Calculated properties

With r2SCAN, we obtain for ThN2 in #205 a volume of 15 Å³ per atom. With PBEsol, we obtain for Cr3N in #182 a volume of 10 Å³ per atom. Calculations on YMn2H in C2 with r2SCAN yield a volume of 15 Å³ per atom. With r2SCAN+rVV10, we obtain for MgErRbBr6 in #149 a volume of 38 Å³ per atom. With r2SCAN, we obtain for Zn2RhNi3Nb2 in #224 a volume of 13 Å³ per atom. In experiments on LaTe (Fm-3m), the volume is 33.22 Å³/atom (diffraction). With r2SCAN+rVV10, we obtain for rock-salt LaTe in Fm-3m a volume of 34 Å³ per atom. With r2SCAN, we obtain for Ba3VTe5 in P63/mcm a volume of 34 Å³ per atom. Calculations on GaMgLi2 in #166 with r2SCAN yield a volume of 17 Å³ per atom. Calculations on NiFe3P10S2 in #2 with PBEsol yield a volume of 14 Å³ per atom. Calculations on Al3Ir2 in #71 with r2SCAN yield a volume of 14 Å³ per atom. As measured, SbTeI (C2/m) has a volume of 34.63 Å³/atom (diffraction). Calculations on SbTeI in R-3 with HSE06+D3 yield a volume of 38 Å³ per atom. With r2SCAN+rVV10, we obtain for AlIn3K4P4 in #6 a volume of 28 Å³ per atom.